First-principles data

Crystal & Space group & System & experimental value & Functional & Remark & Result \\
\hline
Cd2SeS & P-4m2 & F on Se's site & - & DD-RSH-CAM & further charges may be stable & charge-state transition level (+/-) referenced to the VBM 2.23 eV; charge-state transition level (+/-) under the CBM 0.04 eV \\
Pd$_{2}$B & No. 58 & (100) face, a half layer of Pd termination above B, 2 Pd and B & - & r2SCAN & - & outward displacement of the outermost Pd atoms relative to the slab centre -0.21 Å \\
BaCu$_{2}$GeS$_{4}$ & No. 152 & Sb-for-Ge substitution (Sb$_{Ge}$), at the chemical potential limit most favorable to the defect & - & r2SCAN with HSE06 band edges & - & defect formation energy with E$_{F}$ halfway between the VBM and CBM 1.20 eV \\
nickel phosphorus trisulfide & No. 12 & (001) face, 3 S termination above P, from the bulk band edges & NiPS3 (C2/m): ionisation energy = 6.2 eV (UV photoelectron spectroscopy) & HSE06 & - & VBM depth below vacuum 6.78 eV \\
CdAl$_{4}$Sb$_{4}$S & No. 160 & (11-20) face, CdAl$_{4}$Sb$_{4}$S termination above CdAl$_{4}$Sb$_{4}$S, from the bulk band edges & - & HSE06 & - & VBM depth below vacuum 5.20 eV \\
monoclinic CoC$_{2}$O$_{4}$·2H$_{2}$O & - & (100) face, H termination above O, from the bulk band edges & - & HSE06 & - & E$_{vac}$ − E$_{CBM}$ 2.06 eV \\
post-perovskite magnesium metagermanate & No. 63 & O self-interstitial (O$_{i}$), at the chemical potential limit most favorable to the defect & - & r2SCAN with HSE06 band edges & - & defect formation energy with E$_{F}$ halfway between the VBM and CBM 3.32 eV \\
Dy1 Fe2 Ge2(001) slab & I4/mmm & Dy-terminated, with Ge beneath & - & r2SCAN & - & E$_{vac}$ − E$_{F}$ 2.54 eV \\
calcium hexaaluminate & No. 194 & neutral Ca vacancy defect (Vac$_{Ca}$), Ca-rich limit & - & r2SCAN & - & E$_{f}$ (unrelaxed) 10.90 eV \\
sodium tetrachlorozincate & No. 62 & (100) face, Na termination above 2 Cl, from the bulk band edges & - & HSE06 & - & E$_{vac}$ − E$_{CBM}$ 1.69 eV \\
vanadium pentoxide & No. 62 & F-for-O substitution (F$_{O}$), on the 4c site with fractional coordinates (0.29, 0.25, 0.88) & - & r2SCAN+rVV10 with HSE06 band edges & - & unpaired electron number in the q = +1 state 0.00; unpaired electron number in the q = 0 state 1 \\
HfCrC & No. 189 & - & - & r2SCAN & - & density of states at the Fermi level with spin-orbit coupling 0.27 per eV per atom; cohesive energy including spin-orbit coupling 5.93 eV per atom \\